Computed values

Within DFT-PBEsol, monoclinic Ga3ScO6 in No. 8 (ε_biax = +3% in the (001) plane) is found to have a volume of 11 Å³ per atom. Within TPSS, rhombohedral Al2AsSb in No. 160 is found to have a volume of 26 Å³ per atom. trigonal Zn2CuTe3 in No. 156 (under an applied pressure of 2 GPa) was studied in DFT-PBE, where its volume equals 27 Å³ per atom. CoAg3Cu2Sn6 in P-3m1 (+1% uniaxial strain along [11-20]) was studied in PET-OMat-S (machine-learned potential), where its volume equals 21 Å³ per atom. tetragonal ZrHfSiGeO8 in No. 119 was studied in DFT (LDA), where its volume equals 11 Å³ per atom. trigonal Ga3InN3Sb in No. 156 (ε_biax = +1% in the (0001) plane) was studied in GFN1-xTB (tight binding), where its volume equals 16 Å³ per atom. Within PBE+U, cubic VNaKF6 in No. 216 is found to have a volume of 16 Å³ per atom. rhombohedral AlMg in No. 166 was studied in PET-OMat-S (machine-learned potential), where its volume equals 19 Å³ per atom. Within CHGNet 0.3.0 (machine-learned potential), β-cobalt aluminide (under an applied pressure of 6 GPa) is found to have a volume of 11 Å³ per atom. Within MACE-MPA-0+D3(BJ) (machine-learned potential), monoclinic Zn3CdMg2O6 in No. 8 (ε_[001] = -0.75%, uniaxial) is found to have a volume of 13 Å³ per atom. monoclinic W3NbS8 in No. 8 (ε_[010] = -3%, uniaxial) was studied in r2SCAN+D3(BJ), where its volume equals 18 Å³ per atom. tetragonal scandium oxysulfide in No. 139 was studied in rSCAN, where its volume equals 14 Å³ per atom. When Sc2O2S (P63/mmc) is measured, the volume is 13.43 Å³/atom (diffraction). HfO2 in P42/nmc was studied in PET-OMAD-S (machine-learned potential), where its volume equals 11 Å³ per atom. In experiments on HfO2 (P21/c), the volume is 11.53 Å³/atom (diffraction). orthorhombic GeZrO3 in No. 38 was studied in CHGNet 0.3.0 (machine-learned potential), where its volume equals 15 Å³ per atom. Cu5Pb2O6 in P-31m was studied in DFT (LDA), where its volume equals 13 Å³ per atom. Within DFT (LDA), layered perovskite MoSr2O4 in No. 139 is found to have a volume of 13 Å³ per atom. rhombohedral TaKS3 in No. 161 was studied in DFT-PBE, where its volume equals 24 Å³ per atom. Al2PAs in P3m1 (-1.6% uniaxial strain along [0001]) was studied in GFN1-xTB (tight binding), where its volume equals 21 Å³ per atom. Within revPBE, orthorhombic Pt4YSrC4 in No. 22 is found to have a volume of 15 Å³ per atom. Within DFT-PBEsol, tetragonal VTaO5 in No. 107 is found to have a volume of 17 Å³ per atom. Experiment gives VTaO5 (Pnma) a volume of 16.19 Å³/atom (diffraction). Within DFT-PBEsol, tetragonal Pt3FeNi4 in No. 139 is found to have a volume of 12 Å³ per atom. Within DFT (LDA), orthorhombic HfGe2SiO8 in No. 35 is found to have a volume of 10 Å³ per atom. Within SevenNet-0 (machine-learned potential), tetragonal Hf2SrSnO6 in No. 123 is found to have a volume of 14 Å³ per atom. rhombohedral AlIn2ScO6 in No. 146 was studied in DFT-PBEsol, where its volume equals 11 Å³ per atom. Within DFT-PBEsol, rhombohedral InBBi2 in No. 160 is found to have a volume of 26 Å³ per atom. Sn3GeSi2 in P3m1 (-1% biaxial strain in the (10-10) plane) was studied in GFN1-xTB (tight binding), where its volume equals 27 Å³ per atom. trigonal zinc silicon nitride in No. 156 (ε_[0001] = +2%, uniaxial) was studied in DFT-PBE, where its volume equals 11 Å³ per atom. orthorhombic GaIn3Se4 in No. 65 was studied in MACE-MPA-0 (machine-learned potential), where its volume equals 25 Å³ per atom. Within PBE+U, monoclinic Co4Y2Ca6O15 in No. 5 is found to have a volume of 14 Å³ per atom. Within DFT (LDA), rock-salt PbSe in Fm-3m is found to have a volume of 27 Å³ per atom. When it is measured, the volume is 28.67 Å³/atom (298 K, diffraction). Within DFT-PBEsol, rhombohedral AlInSc2N4 in No. 160 is found to have a volume of 11 Å³ per atom. Within MACE-MPA-0 (machine-learned potential), trigonal Ta2CN in No. 156 (ε_biax = -3% in the (0001) plane) is found to have a volume of 13 Å³ per atom.